Calculated properties

Within DFT (LDA), Co substituting for Ge in orthorhombic MgGeN2 (Pna21) (1 in 8) (remark: doubtful) is found to have a calculated widest DOS gap near the Fermi level E_F of 0.701 eV. In the lab, MgGeN2 (Pna21) shows a band gap of 4.28 eV (film, optical transmittance).
Within BEEF-vdW, neutral P on the Ga site (site 4 of 5) in Ga5Al2P7 (gallium aluminum phosphide) (R3m, no. 160) (42-atom cell) is found to have a calculated widest DOS gap near the Fermi level E_F of 0.707 eV and a calculated HOMO-LUMO energy gap ΔE_HL of 0.251 eV.